formula & symmetry & system & theory & result & expt. \\
\hline
BaIn6 & P4/nbm & (210) surface & r2SCAN & work function 3.4 eV & - \\
Hg3Se2Cl2 & I213 & (100) surface & r2SCAN+rVV10 & surface formation energy 0.4 J m⁻² & - \\
rhodium diarsenide & No. 14 & - & r2SCAN & G-modulus 92 GPa; Young's modulus 228 GPa & - \\
sodium aluminum telluride NaAlTe$_2$ & No. 140 & - & r2SCAN+rVV10 & energy released on O$_2$ uptake 9.43 eV per molecule; relative mass taken up as O$_2$ in the first step 1.0 % & - \\
Ca10Si3O12(SO4)3F2 & P-6 & - & r2SCAN & ΔH$_f$ -3.0 eV atom⁻¹ & - \\
iron cobalt silicide Fe$_5$Co$_6$Si & No. 71 & - & r2SCAN & net magnetic moment μ 2.1 Bohr magnetons per atom & - \\
YNiSi3 & Cmmm & - & the RPA on the bulk modulus (on r2SCAN's orbitals) & bulk modulus K calculated within the RPA 126 GPa & - \\
scandium vanadium oxide ScVO$_3$ & No. 148 & - & HSE06 & V/N 11 Å³/atom & - \\
CoGa2O4 & Fd-3m & double counting: following, bands: pbesol, kelvin: 600 & PBEsol+DMFT at 600 K with no U on the anions & proportion of states on the magnetic ions at the poorer edge of the DMFT band gap, defined as 0 if the gap is absent or set by a broad band 0.00 % & - \\
InGeSe3 & R-3 & - & r2SCAN+rVV10 & G-modulus 18 GPa; Young's modulus 46 GPa & - \\
titanium niobium indium carbide Ti$_3$NbIn$_2$C$_2$ & No. 156 & double counting: fixed, bands: pbesol, kelvin: 600 & PBEsol+DMFT at 600 K with a fixed double counting, paramagnetic & DMFT bandgap E$_g$ in the PM phase 0.0 eV; m*/m$_{band}$ (DMFT) 1.10; electronic specific heat coefficient γ per formula unit from dynamical mean-field theory 5.5 mJ/(mol K²); largest long-lived local moment of the paramagnet along a single axis from dynamical mean-field theory 0.10 Bohr magnetons; largest DMFT instantaneous on-site magnetic moment (z component) 1.70 Bohr magnetons & - \\
wurtzite mercury(II) sulfide & - & - & r2SCAN+rVV10 & V/N 26 Å³/atom & HgS (F-43m): volume 25.05 Å³/atom (diffraction) \\